wurtzite AlN (space group P63mc)
functional: PET-OMAD-S (machine-learned potential)
V/N: 10.5 Å³ per atom
observed: volume 10.43 Å³/atom (diffraction)

Nb5TaC2N4 (space group C2/m), +1.6% biaxial strain in the (010) plane
functional: PET-OMAD-S (machine-learned potential)
V/N: 10.9 Å³ per atom

aluminum gallium antimonide (AlGa3Sb4) (space group Cm)
functional: PET-OMAD-S (machine-learned potential)
enthalpy of formation: -0.12 eV/atom

Ga4TeSeS2, sheet
functional: r2SCAN+D3(BJ)
remark: doubtful
E_vac − E_CBM: 3.59 eV

Ge6CoNiAs6 (space group P2_1)
functional: DFT-PBE
magnetic moment per atom: 0.00 μB/atom

hafnium zirconium titanium oxide (Hf2ZrTiO8) (space group I-42m), +2% biaxial strain in the (001) plane
functional: DFT-PBE
strain perpendicular to the (001) plane: -1.148 %

CsSrCl3 (cesium strontium chloride) (space group Cmcm)
functional: DFT-PBEsol
V/N: 33.0 Å³ per atom

indium gallium nitride (InGaN2) (space group P3m1), +1.5% biaxial strain in the (0001) plane
functional: DFT (LDA)
computed E_gap: 0.44 eV
observed: In0.5Ga0.5N (alloy, wurtzite, P63mc): band gap 1.75 eV (film, 295 K, optical absorption)

Hf3Ta3Al6C10 (space group P-3m1), on the lattice of Hf3Zr3Al6C10
functional: DFT-PBEsol
mean nearest-neighbour (NN) spacing: 2.125 Å
mean bond length between the Ta site and its 6 nearest neighbours: 2.317 Å

SnSi11 (space group Pmm2)
functional: GW (G₀W₀@PBEsol)
remark: doubtful: the step to a band edge, which was taken from another method's bands, may not hold here
computed E_gap: 0.63 eV

Mg6SSe5 (space group P3m1)
functional: DFT-PBEsol
computed direct gap Eg,dir: 2.499 eV

YK2Te2F (space group Cmmm)
functional: PET-MAD-S 1.6 (machine-learned potential)
G_Hill: 14.81 GPa
E_Hill: 39.07 GPa
Poisson's ratio from the Hill-averaged bulk and shear moduli: 0.319
isotropic aggregate VP: 3.775 km s⁻¹
transverse sound velocity vt of the polycrystalline aggregate: 1.946 km s⁻¹
Debye temperature ΘD from the average sound velocity: 206.0 K

cadmium zinc selenide (CdZnSe2) (space group P6_3mc), +3% biaxial strain in the (0001) plane, other dimensions held
functional: HSE06@PBE
computed direct gap Eg,dir: 1.498 eV
observed: unstrained CdZnSe2 (alloy, F-43m): band gap 2.1 eV (experimental value quoted from Adachi's 2009 compilation)

Sc2Sb2Se3Te3 (space group Cm)
functional: WC
computed direct gap Eg,dir: 0.817 eV

gallium indium oxide (GaInO3) (space group R3c)
functional: AM05
enthalpy of formation: -1.70 eV/atom

mercury zinc tin sulfide (HgZnSnS4) (space group I-4), -4.5% uniaxial strain along [110], other dimensions held
functional: PET-OMat-S (machine-learned potential)
total energy per atom referenced to zero strain: 9.109 meV atom⁻¹
uniaxial stress (+ tensile, − compressive): -2.617 GPa

ZnAl2S4 (space group Fd-3m)
functional: DFT (LDA)
lowest zone-center optical phonon frequency (negative if imaginary): 116.0 cm⁻¹

Ga3AsSb2 (space group P3m1), +1.2% uniaxial strain along [1-100]
functional: DFT-PBEsol
electronic DOS in a window of about ±0.2 eV centered on the Fermi energy: 0.034 states/eV per atom
total energy per atom referenced to zero strain: 0.907 meV atom⁻¹
uniaxial stress (+ tensile, − compressive): 0.980 GPa

iron gallium carbide (Fe3GaC) (space group Pm-3m), spins ferromagnetic
functional: DFT-PBEsol
electronic DOS in a window of about ±0.4 eV centered on the Fermi energy: 0.976 states/eV per atom
spin polarisation in the vicinity of the Fermi level: -37.14 %
maximum local spin moment: 1.127 Bohr magnetons

1T-TiTe2 (space group P-3m1)
functional: MS2
electronic DOS in a window of about ±0.2 eV centered on the Fermi energy: 0.421 states/eV per atom
Fermi-surface average of vF: 4.871 10⁵ m/s

Ni3PdGe2Si2 (space group Pm)
functional: DFT-PBE
remark: doubtful: it includes the strain energy of another functional's geometry
enthalpy of formation: -0.39 eV/atom

Ge2InGaTe5 (space group P3m1), +2.25% biaxial strain in the (0001) plane, other dimensions held
functional: DFT (LDA)
remark: doubtful
electronic DOS in a window of about ±0.2 eV centered on the Fermi energy: 0.321 states/eV per atom

SnGe3O8 (space group Immm), +1.2% uniaxial strain along [010]
functional: DFT-PBEsol
maximum distance from O to its first-shell neighbors: 2.034 Å
average transverse strain: -0.151 %

hcp copper (space group P6_3/mmc), at 6 GPa
functional: DFT-PBE
electronic DOS in a window of about ±0.2 eV centered on the Fermi energy: 0.327 states/eV per atom